Computed values

When the (31-1) surface of Ca2Mn3O8 (C2/m) (on: anion, u: Mn 0) is calculated with r2SCAN+U with 0 eV on Mn, the ΔE_H* (anion site) is -1.20 eV.

When ZnInAsTe (R3m) is calculated with DFT-r2SCAN, the ΔE for the lowest-energy site swap of two unlike atoms is 0.34 eV.

When BaSb2S4 (P2_1/c, #14) is calculated with r2SCAN+rVV10, the formation energy from the elements is -1.01 eV atom⁻¹.

When Ge5Te6 (C2/m, #12) is calculated with r2SCAN+rVV10, the crystal density is 6.33 g/cm3, the E_hull (compound itself excluded from the hull) is 53 meV atom⁻¹, the atomisation energy per atom is 3.22 eV atom⁻¹ and the DOS at the Fermi level is 0.54 per eV per atom.

We ran DFT-r2SCAN on VNi4Ge (C2/m) (remark: 72% if the elements aren't told apart) and found that its area fraction of the dominant facet family in the Wulff shape is 32 %.

We ran DFT-r2SCAN on Mo3P (C2/m, #12) and found that its formation energy from the elements is -0.22 eV atom⁻¹.

We ran DFT-r2SCAN on interstitial N in Ti4TaC4 (I4/m, #87) and found that its ΔV_rel(N_i) is 0.1 Å^3 and its net spin moment change of the simulation cell after inserting one nitrogen atom is 0.00 μ_B.

We ran DFT-r2SCAN on K2CuTaSe4 (Fddd, #70) and found that its cell volume per atom is 29.5 A^3/atom. Measurements on it find a volume of 28.92 Å³/atom (293 K, diffraction).